Simulation summary

| formula | space group | method | result | measured |
|---|---|---|---|---|
| Ti2ZnGa3 | No. 65 | r2SCAN meta-GGA | ΔHf -0.47 eV atom⁻¹ | - |
| Sr5Cu4 | No. 193 | r2SCAN meta-GGA | distance between the nearest strontium and copper atoms 3.03 Å | - |
| ordered Sr0.5Ca0.5Ag | No. 123 | r2SCAN meta-GGA | average Sr Bader charge 1.28 e; average Ca Bader charge 1.34 e; average Ag Bader charge -1.31 e | - |
| MTT-type zeolite silica | No. 59 | HSE06 hybrid DFT | computed Eg^dir 7.29 eV; computed band gap with SOC 7.29 eV | SiO2 (P42/mnm): optical gap = 8.75 eV (single crystal, 290 K, optical absorption threshold); SiO2 (amorphous, fused silica): band gap = 8.9 eV |
| Ta6Nb3Ru | No. 11 | r2SCAN meta-GGA | distance between the nearest tantalum and ruthenium atoms 2.72 Å; distance between the nearest tantalum and niobium atoms 2.79 Å; minimum Ta–Ta interatomic distance 2.82 Å | - |
| Ti5TaIr6 | No. 71 | r2SCAN meta-GGA | ΔHf -0.92 eV atom⁻¹ | - |
| La8O5N3 | No. 166 | r2SCAN meta-GGA | λ_dip (reflectance) 490 nm; reflectivity at the bottom of the spectral dip 2 % | - |
| C15H18O5 | No. 4 | r²SCAN+rVV10 | electron DOS mass mde 12 m_e; Nc at room temperature 1e+21 per cm³; gap to the next-higher conduction band 0.00 eV; effective mass of a hole (m*h) 22 m_e; mdh* 17 m_e; NV (300 K) 1.8e+21 per cm³ | - |